DFT results

compound & symmetry & case & measured & functional & remark & result \\
\hline
Sn2Pt2S3Se5 & Pm & - & - & r2SCAN+rVV10 & - & median energy of optical excitations 3.274 eV \\
TaAlSi & P21/m & biaxially strained by +1.5% in the (010) plane, cell otherwise fixed & - & DFT (PBEsol) & - & N(E) within ~0.4 eV of EF 0.389 states/eV per atom; strain energy per atom 6.630 meV/atom; average in-plane stress (σxx + σyy)/2 (tensile > 0) 4.672 GPa \\
ordered Ta2.75Nb0.25Cr & Pm-3m & +2% axial strain in the [111] direction & - & DFT (r2SCAN) & - & length of lattice vector a 6.406 Å; volumetric mass density 14.48 g/cm^3; average nearest-neighbor distance 2.752 Å; distance from niobium to the closest atom in its first coordination shell 2.751 Å; distance from Nb to its farthest first-shell neighbor 2.811 Å; average transverse strain -0.817 % \\
FeBi2O6 & Pnnm & under an applied pressure of 5 GPa & - & hybrid DFT (HSE06) & - & calculated band gap Eg 0.00 eV \\
CuPN2 & I-42d & +2.4% biaxial strain in the (001) plane & - & r2SCAN+D3(BJ) & - & energy at which optical absorption first reaches 10 per micrometre 3.484 eV; reflectance R at λ = 589 nm 18.65 %; n at 589 nm 2.520; Im(ñ) at 589 nm 0.000; n at 193 nm 2.213; Im(ñ) at 193 nm 0.834 \\
VI3 & - & isolated sheet & - & DFT (r2SCAN) & doubtful: the cells may be in different spin or electronic states, so their differences needn't come from the stated change & maximum site-projected spin moment 2.114 μ_B \\
Nb11Ta & Cmmm & at 6 GPa & - & MACE-MPA-0 (machine-learned potential) & - & cell volume per atom 17.7 Å³/atom \\
Li7Ni3 & C2/m & - & - & DFT (PBEsol) & - & N(E) within ~0.2 eV of EF 0.535 states/eV per atom \\
Tl6WO12 & R-3 & - & - & hybrid DFT (HSE06) & - & calculated band gap Eg 1.45 eV \\
Nb6FeRh & Pm-3 & - & - & DFT (LDA) & - & cell volume per atom 15.9 Å³/atom \\
In2B4PSb5 & P3m1 & (0001)-plane biaxial strain: +0.75% & - & rev-vdW-DF2 & - & cell volume per atom 22.0 Å³/atom \\
HoSI & Pmmn & - & - & rev-vdW-DF2 & - & magnetic moment per atom 1.33 μB/atom \\
Cu2CdGeS2Te2 & P1 & - & - & PET-OMat-S (machine-learned potential) & - & cell volume per atom 24.7 Å³/atom \\
WFe2Ni & P4/mmm & - & - & DFT (LDA) & doubtful & incompressibility 325 GPa \\
Sr3Ge2O7 & I4/mmm & - & - & MACE-MPA-0 (machine-learned potential) & - & formation enthalpy -2.48 eV/atom \\
Au2CdSnS4 & Pmn21 & on the lattice of Au2CdGeS4 & - & hybrid DFT (HSE06) & - & calculated direct gap Eg,dir 1.747 eV \\
AuPbTeF & P4/nmm & on the lattice of AgPbTeF & - & DFT (PBEsol) & - & average nearest-neighbor distance 2.723 Å; average distance from the Au site to its 8 nearest neighbors 2.930 Å \\
Pt2NbGe2 & I4/mmm & - & - & PET-OMat-S (machine-learned potential) & - & cell volume per atom 17.0 Å³/atom \\
Ta5WV4 & P4/mmm & - & - & DFT (PBEsol) & - & formation enthalpy 0.01 eV/atom \\
K2UO4 & I4/mmm & (100)-plane biaxial strain: +2% & - & DFT (PBEsol) & - & strain energy per atom 6.161 meV/atom; average in-plane stress (σxx + σyy)/2 (tensile > 0) 2.641 GPa \\
IrIn2BiO8 & Cmmm & (001)-plane biaxial strain: -1.6% & - & BEEF-vdW & - & N(E) within ~0.4 eV of EF 0.204 states/eV per atom; spin polarization P close to the Fermi level 21.98 %; maximum site-projected spin moment 1.000 μ_B \\
TiNi3 & Fm-3m & - & TiNi3 (P63/mmc): volume = 11.67 Å³/atom (diffraction) & DFT (r2SCAN) & - & cell volume per atom 11.6 Å³/atom \\
LiScZrCoCu2Al3 & Pm & - & - & PET-OMat-S (machine-learned potential) & - & cell volume per atom 15.9 Å³/atom \\
Ba2CuAg3O4 & C2/m & - & - & rev-vdW-DF2 & - & calculated direct gap Eg,dir 1.692 eV \\
Cd3Zn3Se5Te & P3m1 & -0.8% biaxial strain in the (0001) plane & - & PET-MAD-S 1.6 (machine-learned potential) & - & cell volume per atom 26.4 Å³/atom \\
ScCo3B2 & P6/mmm & shear strain of +0.75% between the [11-20] and [0001] directions & - & DFT (LDA) & - & N(E) within ~0.2 eV of EF 0.505 states/eV per atom; strain energy per atom 0.280 meV/atom; shear stress τ 1.240 GPa \\
W4Ag & I4/m & - & - & DFT (LDA) & doubtful: it includes the strain energy of another functional's geometry & formation enthalpy 0.47 eV/atom \\
SrAsP & Pna21 & - & - & GLLB-SC & - & hole effective mass (harmonic mean over directions) 1.606 m_e \\
In4Co & Ibam & at the lattice parameters of Mg4Co & - & DFT (PBEsol) & doubtful & magnetic moment per atom 0.07 μB/atom \\
FeRh2Al & P4/mmm & parallel spin alignment & - & DFT (PBEsol) & - & magnetic moment per atom 1.04 μB/atom \\
ZrTaSn2Te8 & P2/m & - & - & r2SCAN+D3(BJ) & - & N(E) within ~0.4 eV of EF 0.403 states/eV per atom \\
Ti2Cu3 & I4/mmm & (001)-plane biaxial strain: +1% & - & HISS & - & N(E) within ~0.2 eV of EF 0.357 states/eV per atom; spin polarization P close to the Fermi level -13.13 % \\